Calculated properties

Calculations on a nanosheet of WTeSe with GGA-PBE (remark: doubtful: the gap is so narrow that the bands may be crossed or inverted) yield a computed band gap of 0.13 eV.
With PET-OMat-S (machine-learned potential), we obtain for HfZrAl₃C₄ in P6̄m2 an elastic constant C44 of 158.6 GPa.
With r²SCAN, we obtain for rock-salt HfC (+3% biaxial strain in the (110) plane) a computed band gap of 0.00 eV.
Calculations on Cu3TaAs2I2 in Cmm2 (-0.75% biaxial strain in the (010) plane) with GGA-PBEsol yield a volume of 23.6 Å³ per atom.
With rev-vdW-DF2, we obtain for orthorhombic SiSe₂ (-1.5% biaxial strain in the (100) plane) a hole mass (harmonic mean over directions) of 1.202 m_e, an energy relative to the unstrained cell of 2.523 meV/atom and a mean in-plane stress, positive in tension of -0.912 GPa.
Calculations on CoPt₂NiSi₄ in Pm with LDA (remark: doubtful: it includes the strain energy of another functional's geometry) yield a formation energy of -0.70 eV per atom.
With HSE06@PBE, we obtain for Li2TaNbO6 in R3 (R3 order with 40% unlike pairs) a computed band gap of 4.30 eV.
Calculations on Si3Ge2Sn in Imm2 with PET-OMAD-S (machine-learned potential) yield a volume of 23.0 Å³ per atom.
Calculations on anti-La2O3-type Mg₃Sb₂ with LDA yield a lowest optical phonon at the zone centre (negative if imaginary) of 76.06 cm⁻¹.
With HSE06@PBE, we obtain for MgZn2S2Se in Imm2 (on the lattice of CdZn2S2Se) a computed band gap of 3.02 eV.
Calculations on PtFe₃ in P4/mmm (on the lattice of MnFe3) with GGA-PBE yield a density of states within about 0.2 eV of the Fermi level of 1.306 states/eV per atom, a mean Fermi velocity of 2.431 10⁵ m/s, a spin polarisation near the Fermi level of -14.44 % and a largest spin moment on one atom of 2.202 μB. In the lab, unstrained PtFe3 (Cu3Au type, Pm-3m) shows an ordered moment of 2.7 μB (for Fe, 4.2 K, atomically ordered).
With optB88-vdW, we obtain for Ni₄Mn₃Al in Im3̄m a volume of 12.2 Å³ per atom.
With PET-OMat-S (machine-learned potential), we obtain for InGaPBi in R3m a bulk modulus of 44 GPa.
With HSE, we obtain for Ti₄PdPt₃Sn₄ in P4̄3m (+6.75% shear strain between [110] and [001]) a computed band gap of 0.88 eV.
With GGA-PBE, we obtain for Li₆SiMoO₈ in Pm (+3% biaxial strain in the (001) plane) a volume of 11.3 Å³ per atom.
Calculations on RbGeBr₂I in P4/mmm with GGA-PBE yield a volume of 37.1 Å³ per atom.
Calculations on GeSSe in P3m1 with PBE+D3(BJ) yield an elastic constant C44 of 11.28 GPa.
Calculations on cubic SrSnO₃ in Pm3̄m (at 5 GPa) with RPBE (remark: without LO-TO splitting) yield a highest zone-center phonon frequency of 680 cm⁻¹.
With PBE+D3(BJ), we obtain for In₃AlNSb₃ in Pmm2 (-0.5% biaxial strain in the (001) plane) a density of states within about 0.2 eV of the Fermi level of 0.219 states/eV per atom, an energy relative to the unstrained cell of 0.404 meV/atom and a mean in-plane stress, positive in tension of -0.314 GPa.
With r²SCAN, we obtain for RuNi in P4/mmm (remark: without LO-TO splitting) a highest zone-center phonon frequency of 238 cm⁻¹.
Calculations on a sheet of Ga2Se2Te with MS2 yield a computed band gap of 0.00 eV.
Calculations on RbKH2 in P4/mmm with GGA-PBE yield a mean electron effective mass of 0.52 electron masses.
With r2SCAN+rVV10, we obtain for IrO₂ in P4₂/mnm a volume of 10.7 Å³ per atom. When it is measured, the volume is 10.68 Å³/atom (diffraction).
Calculations on SrAg2O2 in I41/amd with MACE-MPA-0 (machine-learned potential) yield a formation energy of -1.26 eV per atom.